First-principles data

ordered In0.8Ga0.2P(11-20) surface [No. 160], 6.2 Å slab by GGA-PBE → calculated minimum vertical band gap 0.905 eV [measured: bulk In0.8Ga0.2P (alloy, F-43m): band gap 1.54 eV (single crystal, 300 K, direct, absorption)]
Sb2S3 [C2/m], sheet, 2 layers by HSE06@PBE → calculated minimum vertical band gap 1.682 eV [measured: bulk Sb2S3 (Pnma): smallest direct gap 1.72 eV (single crystal, direct, optical absorption)]
Li2CN2 [No. 139] by GGA-PBE → calculated minimum vertical band gap 3.752 eV
ZrRuN2 [R-3m] by AM05 → calculated minimum vertical band gap 0.635 eV
Ca2N(11-20) surface [No. 166], 7.1 Å slab by r2SCAN meta-GGA → calculated minimum vertical band gap 0.266 eV
wurtzite InP [P63mc], (10-10) surface, 3.6 Å film by HSE06@PBE → calculated minimum vertical band gap 2.503 eV [measured: InP (P63mc): band gap 1.42 eV (nanostructure, 300 K, photoluminescence)]
zinc-blende SiGe [F-43m], (110) surface, 6.0 Å film, hydrogen-capped by HSE06 hybrid DFT → calculated minimum vertical band gap 2.230 eV
ZnHgMgTe3(11-20) surface [No. 156], 11.2 Å slab by PBE+D3 → calculated minimum vertical band gap 1.288 eV
hexagonal LaCl3 by HSE06 hybrid DFT → calculated minimum vertical band gap 5.838 eV [measured: optical gap 6.53 eV (10 K, luminescence excitation spectrum)]
BiLiCl2Br2 [No. 65] by PBE0@PBE → calculated minimum vertical band gap 4.487 eV
ordered CdSe0.5Te0.5(11-20) surface [No. 156], 8.9 Å slab by HSE06@PBE → calculated minimum vertical band gap 2.253 eV
TiGeO4(100) surface [No. 31], 5.8 Å slab by GGA-PBEsol → calculated minimum vertical band gap 2.932 eV
antifluorite SnMg2(111) surface, 15.6 Å slab by GGA-PBEsol → calculated minimum vertical band gap 0.920 eV [measured: bulk SnMg2 (Fm-3m): smallest direct gap 1.2 eV]
AgLiCl2(11-20) surface [No. 166], 7.4 Å slab by GGA-PBE → calculated minimum vertical band gap 2.652 eV
β-Ge3N4 [P63/m], (0001) surface, 7.7 Å film by PBE0@PBE → calculated minimum vertical band gap 2.695 eV
Al2PAs [R3m], (11-20) surface, 9.9 Å film by HSE06 hybrid DFT → calculated minimum vertical band gap 1.972 eV
Ge5Si [Imm2], (010) surface, 12.1 Å film, hydrogen-capped by PBE0@PBE → calculated minimum vertical band gap 2.164 eV
SnHgCO(11-20) surface [No. 160], 7.2 Å slab by WC → calculated minimum vertical band gap 0.787 eV
hexagonal diamond Si [P63/mmc] by HSE06@PBE → calculated minimum vertical band gap 1.626 eV [measured: Si (diamond, Fd-3m): smallest direct gap 3.35 eV (0 K, at zone centre)]
SnPbO2 [No. 129] by SCAN → calculated minimum vertical band gap 1.873 eV
GeSi3O8 [Immm], (010) surface, 9.0 Å film by LAK → calculated minimum vertical band gap 3.945 eV
rutile-type SiO2(100) surface, 10.6 Å slab by HSE06@PBE → calculated minimum vertical band gap 6.520 eV [measured: bulk SiO2 (P42/mnm): optical gap 8.75 eV (single crystal, 290 K, optical absorption threshold)]
ordered In0.5Ga0.5N [No. 122] by RPBE → calculated minimum vertical band gap 0.507 eV [measured: In0.5Ga0.5N (alloy, wurtzite, P63mc): band gap 1.75 eV (film, 295 K, optical absorption)]
2H-NbLiS2(10-10) surface, 5.8 Å slab by HSE06@PBE (remark: doubtful: the step to a band edge, which was taken from another method's bands, may not hold here) → calculated minimum vertical band gap 0.762 eV
AlN(110) surface [No. 216], 10.8 Å slab by HSE06@PBE → calculated minimum vertical band gap 4.065 eV [measured: AlN (F-43m): smallest direct gap 5.93 eV (film, spectroscopic ellipsometry)]
fluorite CaF2 by GGA-PBE → calculated minimum vertical band gap 7.393 eV [measured: smallest direct gap 11.7 eV (fluorite, single crystal, Γ15-Γ1 interband transition, above exciton peak, reflection spectra)]
LuCsS2 [No. 194] by rSCAN → calculated minimum vertical band gap 3.261 eV
BiSbSe2Te [No. 160], nanosheet, number of layers: 2 by HSE06 hybrid DFT → calculated minimum vertical band gap 0.958 eV [measured: bulk BiSbSe2Te (alloy, R-3m): band gap 0.26 eV (5 K, onset of infrared transmittance)]
SnPbTe2(110) surface [No. 123], 16.2 Å slab by PW91 → calculated minimum vertical band gap 0.373 eV
Rb4PtPdC4 [P-3m1] by revPBE → calculated minimum vertical band gap 1.489 eV
GaIn2AsP2(010) surface [No. 9], 18.5 Å slab by GGA-PBEsol → calculated minimum vertical band gap 0.928 eV
TlLuPI [No. 160], nanosheet, number of layers: 3 by r2SCAN+rVV10 → calculated minimum vertical band gap 1.469 eV